TlZnSbF₆ (P3, #143) by r2SCAN -> atomic volume 17.2 A^3/atom
Sc₅Ni₄Zn (P4/mmm, #123) by r2SCAN -> atomic volume 16.2 A^3/atom
InSnVF₆ (P1, #1) by r²SCAN+U+rVV10 -> atomic volume 15.7 A^3/atom
ThSc₄Mg₃ (P4/mmm, #123) by r2SCAN -> atomic volume 24.5 A^3/atom
AcWO₄ (C2/c, #15) by r²SCAN+U -> atomic volume 14.6 A^3/atom
Sc6As2PS3 (C2/m) by r2SCAN -> atomic volume 18.9 A^3/atom
ZrMn₂Pt₉ (P4/mmm, #123) by r2SCAN -> atomic volume 15.4 A^3/atom
Y₆AuBi₂ (P-62m, #189) by r²SCAN+rVV10 -> atomic volume 28.6 A^3/atom
PtSO₄ (P4₂/m, #84) by r2SCAN -> atomic volume 13.7 A^3/atom
BaBiO₃ (R-3, #148) by r2SCAN -> atomic volume 18.3 A^3/atom; vs expt.: volume = 16.52 Å³/atom (diffraction)
Lu₂Ni₂Al (Immm, #71) by r2SCAN -> atomic volume 17.5 A^3/atom
CaMnIn₅ (P4/mmm, #123) by r2SCAN -> atomic volume 24.4 A^3/atom
La₈PtAu₂ (C2/m, #12) by r2SCAN -> atomic volume 30.9 A^3/atom
Ca₂Au₃In (Imm2, #44) by r2SCAN -> atomic volume 25.0 A^3/atom
Li5MnH8 (Cmmm) by r2SCAN -> atomic volume 8.8 A^3/atom
Ba₄Pd (P2/m, #10) by r²SCAN+rVV10 -> atomic volume 52.5 A^3/atom
SrLa3Y2Te6 (C2/m) by r²SCAN+rVV10 -> atomic volume 32.4 A^3/atom
Ca6Au5Zn (Immm) by r2SCAN -> atomic volume 23.5 A^3/atom
ThFe₂C₂ (I4/mmm, #139) by r2SCAN -> atomic volume 12.0 A^3/atom
NiCu₁₂Au₃ (P4/mmm, #123) by r2SCAN -> atomic volume 12.5 A^3/atom
Ca2Pt3AgSn4 (P-4m2) by r2SCAN -> atomic volume 22.7 A^3/atom
TlBa₃Br₇ (Cmcm, #63) by r²SCAN+rVV10 -> atomic volume 40.5 A^3/atom
Li₅Ni₃Sn₂O₁₀ (P-1, #2) by r²SCAN+U -> atomic volume 9.4 A^3/atom
Cs4PaO5 (I4) by r²SCAN+rVV10 -> atomic volume 23.8 A^3/atom
Ca2Pd3P (R-3m) by r2SCAN -> atomic volume 17.9 A^3/atom
Cs₆CaS₄ (P6₃mc, #186) by r²SCAN+rVV10 -> atomic volume 39.1 A^3/atom
Sc₈RhGa₃ (P6₃mc, #186) by r2SCAN -> atomic volume 20.4 A^3/atom
PoI (C2/m) by r²SCAN+rVV10 -> atomic volume 41.0 A^3/atom
NaCa2Br5 (Cmcm) by r²SCAN+rVV10 -> atomic volume 34.5 A^3/atom
Y₄U₂O₁₁ (C2, #5) by r²SCAN+U -> atomic volume 13.6 A^3/atom
Cs2AtBr7 (I4/mmm) by r²SCAN+rVV10 -> atomic volume 41.6 A^3/atom
ScNi₃ (Pm-3m, #221) by r2SCAN -> atomic volume 12.4 A^3/atom